DFT results

Ba4CaAl5Sn [P-6m2], neutral Ba vacancy (14-fold site), 33-atom cell by r2SCAN meta-GGA => density of states N(E) averaged over approximately E_F ± 0.4 eV 0.425 states/eV per atom
ScNi2Al3 intermetallic [P63/mmc], neutral Al-on-Ni antisite defect (Al_Ni), 48-atom supercell by DFT-LDA => density of states N(E) averaged over approximately E_F ± 0.4 eV 0.449 states/eV per atom
USbTe [P4/nmm], Bi substituting for Te, 1 in 8 by r2SCAN meta-GGA => density of states N(E) averaged over approximately E_F ± 0.4 eV 0.969 states/eV per atom, spin polarisation of the electronic states near the Fermi level 75.16 %, total magnetization of the cell 20.42 μB, maximum local spin moment 2.473 μB
AuGa2Se4 [P-42m], Fe substituting for Ga, 1 in 8 by r2SCAN+rVV10 => density of states N(E) averaged over approximately E_F ± 0.4 eV 0.360 states/eV per atom
YMgZn11 intermetallic [C2/m], middle dopant–dopant configuration by HSE06 hybrid DFT => density of states N(E) averaged over approximately E_F ± 0.4 eV 0.196 states/eV per atom
Ti3Al3Si2C4 [P-3m1], neutral Ti-on-Al antisite defect (Ti_Al) (6-fold site), 48-atom supercell by GGA-PBEsol => density of states N(E) averaged over approximately E_F ± 0.4 eV 0.239 states/eV per atom
In4Sn5 intermetallic [I4/mmm], Sn-site Pb (Pb_Sn) (next to 8 In and 4 Sn), 1 out of 15 by r2SCAN+rVV10 (remark: doubtful) => density of states N(E) averaged over approximately E_F ± 0.4 eV 0.445 states/eV per atom
ZrAuCu4 intermetallic [F-43m] by vdW-DF2 => density of states N(E) averaged over approximately E_F ± 0.4 eV 0.453 states/eV per atom
palladium phosphide (Pd2P) [P31m] by HSE06 hybrid DFT => density of states N(E) averaged over approximately E_F ± 0.4 eV 0.401 states/eV per atom
titanium molybdenum boride (TiMoB4) [P6/mmm], neutral B-site vacancy (V_B), 24-atom supercell by HSE06 hybrid DFT => density of states N(E) averaged over approximately E_F ± 0.4 eV 0.252 states/eV per atom
A15 Mo3Si [Pm-3n] by AM05 => density of states N(E) averaged over approximately E_F ± 0.4 eV 0.493 states/eV per atom
iridium palladium nickel silicide (IrPd3Ni4Si8) [Cm], neutral Pd self-interstitial (Pd_i), 32-atom supercell by r2SCAN+rVV10 => density of states N(E) averaged over approximately E_F ± 0.4 eV 0.272 states/eV per atom
Ba9SrCa2 [P4/mmm], neutral Sr-on-Ba antisite (site 2 of 4), 24-atom cell by BEEF-vdW => density of states N(E) averaged over approximately E_F ± 0.4 eV 1.516 states/eV per atom
ruthenium palladium phosphide (RuPdP) [F-43m], Pd-site Co (Co_Pd), 1 out of 8 by MS0 => density of states N(E) averaged over approximately E_F ± 0.4 eV 0.461 states/eV per atom
TaV2Mn3 intermetallic [P4/mmm], neutral B at an interstitial site (B_i), 24-atom supercell by r2SCAN meta-GGA => density of states N(E) averaged over approximately E_F ± 0.4 eV 0.460 states/eV per atom
Sc5As2Se2 [Cmce], Sc-site vanadium (next to 4 As and 2 Se), 1 out of 20 by GGA-PBEsol => density of states N(E) averaged over approximately E_F ± 0.4 eV 0.701 states/eV per atom
L12-ordered Fe3Pt by BEEF-vdW => density of states N(E) averaged over approximately E_F ± 0.4 eV 1.109 states/eV per atom, spin polarisation of the electronic states near the Fermi level -44.64 %, maximum local spin moment 2.639 μB [measured: ordered moment = 2.7 μB (for Fe)]
AgCu4In [F-43m], neutral Ag-on-Cu antisite, 24-atom cell by r2SCAN meta-GGA => density of states N(E) averaged over approximately E_F ± 0.4 eV 0.331 states/eV per atom
tantalum niobium tungsten sulfide (TaNb2WS8) [R3m] by GFN1-xTB (tight binding) (remark: doubtful: it relaxed to a cell whose proportions differ from the given one's by over 8%) => density of states N(E) averaged over approximately E_F ± 0.4 eV 0.683 states/eV per atom
titanium indium nitride (Ti2InN) [P63/mmc], Ti-site Ca (Ca_Ti), 1 out of 16 by GGA-PBEsol => density of states N(E) averaged over approximately E_F ± 0.4 eV 0.513 states/eV per atom
Pd12Ag3Cu [P4/mmm], neutral Ag vacancy (site 1 of 2), 32-atom cell by r2SCAN meta-GGA => density of states N(E) averaged over approximately E_F ± 0.4 eV 0.939 states/eV per atom
Sc2IrPt intermetallic [Cmmm], neutral Pt-site vacancy (V_Pt), 32-atom supercell by r2SCAN+SOC => density of states N(E) averaged over approximately E_F ± 0.4 eV 0.433 states/eV per atom
inverse perovskite Ca3TlN, neutral Ca-on-Tl antisite defect (Ca_Tl), 40-atom supercell by optB88-vdW (remark: doubtful) => density of states N(E) averaged over approximately E_F ± 0.4 eV 0.645 states/eV per atom
titanium ruthenium silicide (TiRuSi) [Pnma] by HSE06 hybrid DFT => density of states N(E) averaged over approximately E_F ± 0.4 eV 0.187 states/eV per atom
niobium nickel arsenide (Nb4NiAs) [P4/mcc], Nb-site Zr (Zr_Nb), 1 out of 16 by GGA-PBEsol => density of states N(E) averaged over approximately E_F ± 0.4 eV 0.883 states/eV per atom
zirconium tantalum carbide (ZrTa4C5) [I4/mmm], Ta-site Ti (Ti_Ta) (site 2 of 2), 1 out of 20 by HSEsol => density of states N(E) averaged over approximately E_F ± 0.4 eV 0.246 states/eV per atom
ScHf2Al9 [P4/mmm] by HSE06 hybrid DFT => density of states N(E) averaged over approximately E_F ± 0.4 eV 0.317 states/eV per atom
TiWMn4 [F-43m] by GGA-PBEsol => density of states N(E) averaged over approximately E_F ± 0.4 eV 1.420 states/eV per atom
magnesium yttrium copper germanide (Mg2YCu2Ge2) [R-3m], Ge-site In (In_Ge), 1 out of 8 by HSE06 hybrid DFT => density of states N(E) averaged over approximately E_F ± 0.4 eV 0.190 states/eV per atom
ordered Ta0.125Nb0.875 [I4/mmm], neutral Nb-on-Ta antisite defect (Nb_Ta), 32-atom supercell by r2SCAN+SOC => density of states N(E) averaged over approximately E_F ± 0.4 eV 1.381 states/eV per atom
ordered GeS1.5Te0.25Se0.25, two-dimensional crystal by r2SCAN meta-GGA => density of states N(E) averaged over approximately E_F ± 0.4 eV 0.160 states/eV per atom
ordered Zr0.875Ti0.125N [P4/mmm], neutral Zr-site vacancy (V_Zr) (site 2 of 3), 32-atom supercell by GGA-PBEsol => density of states N(E) averaged over approximately E_F ± 0.4 eV 0.341 states/eV per atom